DFT results

Ba₂ZrTiO₆ [Fm3̄m], ε = +1.5% along [111], all other strain components zero by r2SCAN (remark: without LO-TO splitting) => highest Γ-point phonon frequency 762 cm^-1
MoReSi [P6̄2m] by PBEsol => K_0 290 GPa
Al₄PAsSb₂ [I4̄] by r2SCAN => density 3.758 g/cm³, mean nearest-neighbour distance 2.473 Å, lattice parameter a 5.879 Å, c lattice constant 11.69 Å, average Al-site bond length (4 nearest neighbors) 2.546 Å
In2Sc3P5 [C2/m] by r2SCAN+D3(BJ) => DOS within ~0.4 eV of E_F 0.171 states/eV per atom
HfZr₂NbN₄ [I4/mmm] by HSE06 => DOS within ~0.2 eV of E_F 0.336 states/eV per atom
BaMg₂Ge₂ [I4/mmm], keeping the BaMg₂Au₂ lattice by r2SCAN => ρλ figure of merit for c-axis transport 25.29 10⁻¹⁶ Ω m²
SnSi₆C [Pm] by r2SCAN+rVV10 => cell volume per atom 18.5 Å³ per atom
Na₂TiCrSe₄ [P2/m] by PBEsol => cell volume per atom 20.6 Å³ per atom
Pb₃CdSe₂Te₂ [R3̄m] by PET-OMAD-S (machine-learned potential) => formation energy per atom -0.42 eV per atom
InBiSe₂ [R3m] by r2SCAN (remark: without LO-TO splitting) => highest Γ-point phonon frequency 158 cm^-1
NbSiP [P4/nmm], shear strain of +1.5% between the [001] and [110] directions by OFR2 => DOS within ~0.2 eV of E_F 0.220 states/eV per atom, strain energy 0.256 meV atom⁻¹, shear stress 0.569 GPa
InAl₃P₂Sb₂ [Cm], (001) plane strained biaxially by +2%, remaining dimensions unchanged by LDA => strain energy 9.258 meV atom⁻¹, direction-averaged in-plane stress σ_ip (positive for tension) 2.849 GPa
SiGe₉ [I4̄m2], ε = +1.6% along [110], all other strain components zero by r2SCAN => strain energy 2.324 meV atom⁻¹, uniaxial stress (tension positive) 2.050 GPa
geikielite (magnesium titanate) by r2SCAN (remark: without LO-TO splitting) => highest Γ-point phonon frequency 715 cm^-1 [measured: highest zone-centre phonon = 714 cm⁻¹ (powder, 293 K, Raman spectroscopy)]
Ti₆HfTa₂In₃ [Cmmm] by PET-OMat-S (machine-learned potential) => lowest optical-branch frequency at the BZ center (negative for an imaginary mode) 43.27 cm^-1
Rb₄HCl₃ [Cmmm], under 2 GPa by LDA => theoretical energy band gap 3.59 eV